Computed values

Q: What does PBE give for VPt2Se4Te2 (P-3m1) (at 4 GPa)?
A: The N(E) within ~0.2 eV of EF is 0.467 states/eV per atom, the spin polarization P close to the Fermi level is 66.12 % and the largest local magnetic moment (spin contribution) is 2.056 μ_B.

Q: What does LDA give for MoSiC2 (P-4m2, no. 115)?
A: The C13 is 186.0 GPa, the C33 is 363.5 GPa and the C44 is 61.62 GPa.

Task: estimate the PET-OMAD-S (machine-learned potential) result for the indium gallium aluminum phosphide In2Ga3AlP6 (Cm, no. 8) (-3% uniaxial strain along [010]).
Answer: strain energy per atom 6.675 meV per atom and applied uniaxial stress (σ > 0 for tension) -3.289 GPa

Q: What does PBE give for an atomically thin sheet of Mo3WSeTe7 (+1% biaxial strain in its plane)?
A: The N(E) within ~0.2 eV of EF is 0.259 states/eV per atom.

Task: estimate the r2SCAN result for Zn3Hg5S4Se4 (Cm, no. 8) (remark: doubtful: the gap is so narrow that the bands may be crossed or inverted).
Answer: calculated Eg^dir 0.081 eV

Task: estimate the PBE result for TaNbB2 (Amm2) (+1.5% shear strain between [001] and [100]).
Answer: N(E) within ~0.2 eV of EF 0.220 states/eV per atom and mean Fermi velocity ⟨vF⟩ 6.083 10⁵ m/s

Q: What does LDA+U give for double perovskite WMgSr2O6 (I4/m, no. 87) (remark: doubtful)?
A: The reciprocal of the direction-averaged inverse hole effective mass is 1.933 m_0.

Task: estimate the WC result for the yttrium antimonide Y5Sb3 (P6_3/mcm, no. 193) (remark: doubtful: it includes the strain energy of another functional's geometry).
Answer: formation energy from the elements -1.0 eV per atom
Experimentally, it has a formation enthalpy of -888.4 kJ/mol (powder, high-temperature direct synthesis calorimetry).

Q: What does r2SCAN give for the magnesium copper oxide MgCuO2 (P-6m2, no. 187) (+2% biaxial strain in the (0001) plane, other dimensions held) (remark: doubtful: the k-mesh, or the interpolation on it, may be too coarse)?
A: The nearest-neighbor distance averaged over all atoms is 2.034 Å, the shortest Cu–neighbor distance in the first coordination shell is 2.034 Å and the maximum distance from Cu to its first-shell neighbors is 2.064 Å.

Task: estimate the LDA result for C40 VSi2 (P6_422, no. 181) (-4.5% uniaxial strain along [11-20]).
Answer: N(E) within ~0.2 eV of EF 0.583 states/eV per atom

Task: estimate the MACE-MPA-0 (machine-learned potential) result for Al2PSb (R3m) (at 0.5 GPa).
Answer: mean atomic volume 25 Å³ per atom

Q: What does PBE+D3(BJ) give for Ga2SeS (P-6m2, no. 187)?
A: The reciprocal of the direction-averaged inverse hole effective mass is 0.298 m_0.